First-principles data

With Meep, on r2SCAN, we obtain for monoclinic Cr2NaTe4 in #10 an extinction ratio of the wire grid at 248 nm of 24.7 dB and a wire-grid polarizer transmittance at 248 nm of 44 %. With DFT (r2SCAN), we obtain for BaPbSi2O6 in Cmcm a theoretical direct band gap of 4.57 eV. With DFT (r2SCAN), we obtain for orthorhombic Mg4PdY in #51 a λep⟨(ħω)²⟩ of 98.6 meV² and a logarithmic moment ω_log of the Eliashberg spectral function at the r2SCAN level, after any spin-orbit correction of 13.6 meV. With DFT (r2SCAN), we obtain for cubic BC4N4Na in #227 a high-frequency dielectric constant of 1.89, a wavenumber of the lowest optical phonon at the Γ point of -1 1/cm and a highest Γ-point phonon frequency including LO–TO splitting of 2324 1/cm. With DFT (r2SCAN), we obtain for the cubic GaSe4Ta4Te4(100) surface in #216 an ionisation energy of 4.9 eV. With DFT-PBEsol, we obtain for the cubic NiSc(111) surface in #221 (without spin polarization) a surface energy σ of 1.7 J m⁻². Calculations on cubic NaPrTe2 in #227 with r2SCAN+rVV10 yield a density of 5.22 g cm⁻³ and an E_hull (compound itself excluded from the hull) of -67 meV per atom. Calculations on monoclinic Br2CuRb in #15 with r2SCAN+rVV10 yield a bulk modulus of 20 GPa. Calculations on monoclinic AgCuTe3Zr in #12 with r2SCAN+rVV10 yield a V/N of 27 Å3/atom. Calculations on rhombohedral Ga2O6Zn3 in #160 with Boltzmann equation in r2SCAN yield a wave-like tunneling fraction of the lattice thermal conductivity at 300 K calculated with r2SCAN of 3.38 %, a lattice thermal conductivity anisotropy ratio κ_max/κ_min at 300 K (BTE, r2SCAN) of 1.17, a smallest principal value of the lattice thermal conductivity tensor at 300 K from the Boltzmann transport equation with r²SCAN of 9.34 W/(m·K), a mean relative phonon linewidth at 300 K (r2SCAN) of 2.8 % and a BTE-calculated mean phonon thermal conductivity κph at 300 K using the r²SCAN functional of 10.42 W/(m·K). Calculations on trigonal BaCaGa4O8 in #162 with DD-r2SCANH with spin-orbit coupling yield a theoretical VBM–CBM gap of 6.1 eV. Calculations on zircon-type AsO4Sc in #141 with DFT (r2SCAN) yield a density of 4.41 g cm⁻³, an E_hull (compound itself excluded from the hull) of -117 meV per atom and a cohesion energy of 5.51 eV atom⁻¹. With DFT (r2SCAN), we obtain for cubic CoGe2 in #225 a bulk modulus of 140 GPa. With Boltzmann equation in r2SCAN+rVV10, we obtain for rhombohedral F3Fe a ratio of coherence conductivity κc to total lattice thermal conductivity κL at 300 K (BTE with the r2SCAN functional) of 6.00 % and a mean fractional phonon linewidth at T = 300 K from r²SCAN Boltzmann transport calculations of 2.70 %. With isotropic Eliashberg theory in r2SCAN, we obtain for Zr2InN in P63/mmc an isotropic Eliashberg Tc (r2SCAN) of 0.5 K. Calculations on Co7Pt6 in R-3m with DFT (r2SCAN) yield a maximum magnetic moment on an individual atom of 2.15 μB, a saturation magnetic polarisation Js of 1.11 T, a spin polarization ratio at the Fermi energy (absolute value) of 69 % and a magnetic energy difference ΔE = E_other − EFM (lowest-energy other order) of 39 meV per magnetic atom. Calculations on orthorhombic Be2CdSe3 in #43 with r2SCAN+rVV10 yield an E_form of -0.8 eV atom⁻¹. Experiment gives ZrNiSn (F-43m) a thermal conductivity of 9 W/(m K) (half-Heusler, MgAgAs type, 298 K) and a thermal conductivity of 11.14 W/(m K) (half-Heusler, 298 K). Calculations on half-Heusler ZrNiSn in F-43m with DFT (r2SCAN) yield a κL along a at 300 K (BTE, r2SCAN) of 17.89 W/(m·K), a lattice thermal conductivity along the b axis at 300 K (BTE, r2SCAN) of 17.89 W/(m·K), a c-axis κ_lat at 300 K from first-principles Boltzmann transport (r²SCAN) of 17.89 W/(m·K), a thermal-conductivity-weighted median phonon mean free path at 300 K from r2SCAN BTE calculations of 47.3 nm, an average LTC at 300 K excluding isotope scattering, from r2SCAN Boltzmann transport calculations of 19.95 W/(m·K) and a fractional four-phonon contribution to the inverse lifetime of heat-carrying phonons at 300 K from Boltzmann transport theory at the r2SCAN level of 4.3 %. With Boltzmann equation in r2SCAN, we obtain for PbY2Te4 in Pnma (temperature: 300) a mean phonon thermal conductivity at 300 K calculated with the r2SCAN functional of 0.80 W/(m·K), a smallest principal value of the lattice thermal conductivity tensor at 300 K from the Boltzmann transport equation with r²SCAN of 0.58 W/(m·K), a lattice thermal conductivity anisotropy ratio κ_max/κ_min at 300 K (BTE, r2SCAN) of 1.84, a mean fractional phonon linewidth at T = 300 K from r²SCAN Boltzmann transport calculations of 3.12 % and a ratio of coherence conductivity κc to total lattice thermal conductivity κL at 300 K (BTE with the r2SCAN functional) of 18.10 %. Calculations on orthorhombic BaCoFO4P in #19 with Boltzmann equation in r2SCAN+U yield a coherence fraction κC/κL at 300 K (r2SCAN+U, BTE) of 21.01 % and an average frequency-normalised phonon broadening at 300 K from r2SCAN+U Boltzmann transport calculations of 3.32 %. Experiment gives YVO4 (I41/amd) a thermal conductivity of 8.9 W/(m K) (in the basal plane, 295 K, quasi-one-dimensional flash method) and a thermal conductivity of 9.5 W/(m K) (single crystal, along c, undoped, approximate literature average). With DFT (r2SCAN), we obtain for YVO4 in I41/amd a κL along a at 300 K (BTE, r2SCAN) of 8.04 W/(m·K), a lattice thermal conductivity along the b axis at 300 K (BTE, r2SCAN) of 8.04 W/(m·K), a c-axis κ_lat at 300 K from first-principles Boltzmann transport (r²SCAN) of 11.30 W/(m·K), a thermal-conductivity-weighted median phonon mean free path at 300 K from r2SCAN BTE calculations of 24.1 nm, an average LTC at 300 K excluding isotope scattering, from r2SCAN Boltzmann transport calculations of 9.14 W/(m·K) and a fractional four-phonon contribution to the inverse lifetime of heat-carrying phonons at 300 K from Boltzmann transport theory at the r2SCAN level of 8.8 %. With DFT (r2SCAN), we obtain for orthorhombic C4Nb3Ti in #65 an ω_log (r2SCAN) of 30.5 meV, a clean-limit London penetration depth (r2SCAN) of 41 nm, a r2SCAN superconducting coherence length in the clean limit of 49 nm, a superconducting gap variation over the Fermi surface (r2SCAN) of 33 % and an electron–phonon coupling constant times mean square phonon energy in r2SCAN of 1387 meV². Calculations on monoclinic CaNaO6TaTi in #7 with hybrid DFT (HSE06) yield a theoretical VBM–CBM gap of 4.1 eV. With r2SCAN+rVV10, we obtain for monoclinic S4SiSr2 in #4 a bulk modulus of 39 GPa.